- YScAgCu in F-43m: DFT-LDA computed E_g 0.00 eV
- Ba2Mg2Ga in P-1, triclinic, aluminum on the gallium site, 1 in 6: r2SCAN meta-GGA near-Fermi-level density of states (DOS, window half-width ≈ 0.4 eV) 0.629 states/eV per atom
- GaP in R-3m, rhombohedral: WC (remark: doubtful: it includes the strain energy of another functional's geometry) heat of formation -0.28 eV atom⁻¹ [experimental value: GaP (zincblende, F-43m): formation enthalpy = -100.4 kJ/mol (298.15 K)]
- WPt2Al4 in C2/m: OFR2 volume 15.5 Å³ per atom
- ordered SnS1.5Se0.5, freestanding sheet: HISS E_vac − E_CBM 5.10 eV
- YNiSiN, (100) thin film, about 7 Å thick (on the ordered crystal's own axes), with Co for the outermost Ni: SG4 near-Fermi-level density of states (DOS, window half-width ≈ 0.2 eV) 0.426 states/eV per atom
- Ta2WMoO11 in R3m, Zr substituting for Ta (site 2 of 2), 1 in 4: mBEEF net spin magnetization integrated over the cell 1 Bohr magnetons, maximum spin magnetic moment on a single atom 0.257 Bohr magnetons
- SrPbSe2 in P4/mmm, tetragonal, (110) surface, 15.4 Å film: r2SCAN meta-GGA VBM depth below vacuum 4.40 eV
- CsZnInCl6 in P312, neutral F interstitial, 27-atom cell: DFT (PBEsol) net spin magnetization integrated over the cell 1 Bohr magnetons, maximum spin magnetic moment on a single atom 0.543 Bohr magnetons
- Mg3N2 in R-3c, rhombohedral, (11-20) surface, 8.1 Å film: DFT (PBEsol) VBM depth below vacuum 2.98 eV
- GaAlBN3 in Cmc21, orthorhombic, neutral vacant nitrogen site (site 1 of 3), 24-atom cell, from the pure elements: r2SCAN meta-GGA ΔE_f 4.98 eV
- Hf4AlC2Se in P-6m2, hexagonal, neutral selenium-on-carbon antisite, 32-atom cell: r2SCAN meta-GGA near-Fermi-level density of states (DOS, window half-width ≈ 0.4 eV) 0.258 states/eV per atom
- D019 Fe3Ge in P63/mmc, hexagonal: optB86b-vdW near-Fermi-level density of states (DOS, window half-width ≈ 0.4 eV) 0.883 states/eV per atom, DOS spin polarization near E_F -23.82 %, maximum spin magnetic moment on a single atom 2.053 Bohr magnetons [experimental value: ordered moment = 2 μB (hexagonal kagome, Mn3Sn type, for Fe)]
- Ti2GeO6 in P42/mnm, tetragonal, (001) surface, 8.8 Å film: HSE06 hybrid DFT VBM depth below vacuum 7.47 eV
- FeAs2O in Pmc21, orthorhombic, neutral vacant oxygen site, 32-atom cell, from the pure elements: HSE06 hybrid DFT (remark: doubtful: it includes the strain energy of another functional's geometry) ΔE_f 4.97 eV
- LaPdIn4 in Cmcm: DFT (PBEsol) (remark: without LO-TO splitting) highest Γ-point phonon frequency 200 cm⁻¹
- Ti4Co3Pd in R-3m, rhombohedral, (11-20) surface, 10.6 Å film: DFT (PBEsol) surface formation energy 1.83 J/m2
- HfTi5C3N3 in P4mm, neutral C-on-N antisite (site 3 of 3), 48-atom cell: r2SCAN+SOC near-Fermi-level density of states (DOS, window half-width ≈ 0.4 eV) 0.290 states/eV per atom
- ordered Hg0.25Zn0.75O in Pmn21, orthorhombic, selenium on the oxygen site (site 2 of 3), 1 in 16: GW (G0W0@r2SCAN) (remark: doubtful) computed largest energy gap near the Fermi level 0.660 eV
- Sc2Co3Al, (10-10) thin film, about 9 Å thick (on the ordered crystal's own axes), with Fe for the outermost Co: PBEsol+DMFT maximum PM-phase persistent d-shell moment 2.202 Bohr magnetons, maximum instantaneous local moment of a d shell 2.480 Bohr magnetons
- InGa3TeSe3 in Cm: PBEsol+D3(BJ) m_e* 0.11 m_0
- thortveitite-type In2Si2O7, tungsten on the silicon site, 25% W: DFT (PBEsol) (remark: doubtful: the moment doesn't fit the electron count, so bands are partly filled on this k-mesh) net spin magnetization integrated over the cell 1.531 Bohr magnetons, maximum spin magnetic moment on a single atom 0.582 Bohr magnetons
- TiNbCo6 in Fm-3m, cubic, hafnium on the titanium site, 1 in 4: r2SCAN meta-GGA (remark: doubtful) ΔE_sub 0.25 eV
- beta-Sr2SiO4 in P21/c, Ag substituting for Sr (8-fold site), 1 in 8: HSE06 hybrid DFT computed largest energy gap near the Fermi level 3.776 eV, computed E_gap (HOMO-LUMO) 1.771 eV, net spin magnetization integrated over the cell 1 Bohr magnetons, maximum spin magnetic moment on a single atom 0.462 Bohr magnetons
- WTiSiC3 in P3m1, N substituting for C (next to 1 Ti and 3 W), 1 in 12: MS-PBEl (remark: doubtful: it includes the strain energy of another functional's geometry) ΔE_sub -1.53 eV
- Hf3S4Te2 in P-3m1, trigonal, neutral vacant tellurium site, 36-atom cell, from the pure elements: PET-OMAD-S (machine-learned potential) (remark: doubtful: it includes the strain energy of another functional's geometry) ΔE_f 2.70 eV
- In2Ga2P3As in Cm, Pb substituting for In (next to 4 P), 1 in 8: HSE06 hybrid DFT (remark: doubtful: a missing or small moment may come from starting with too little spin, or none) net spin magnetization integrated over the cell 0.000 Bohr magnetons, maximum spin magnetic moment on a single atom 0.000 Bohr magnetons
- ordered In0.2Ga0.8P in I-4m2, tetragonal, (100) surface, 7.8 Å film: DFT (PBEsol) E_vac − E_CBM 4.20 eV
- RhTe6Br3 in R-3c, rhombohedral, selenium on the bromine site, 1 in 12: rVV10 ΔE_sub 1.58 eV
- Pt5PdAg2 in C2/m, monoclinic, neutral vacant platinum site (next to 4 Pd and 8 Pt), 32-atom cell, from the pure elements: DFT (PBEsol) ΔE_f 1.21 eV
- β1-Cu3Al in Fm-3m, cubic: LDA (VWN) near-Fermi-level density of states (DOS, window half-width ≈ 0.4 eV) 0.267 states/eV per atom
- Zr3CoNiSi3 in Amm2, orthorhombic, iron on the nickel site, 1 in 6: HSE06 hybrid DFT near-Fermi-level density of states (DOS, window half-width ≈ 0.4 eV) 0.438 states/eV per atom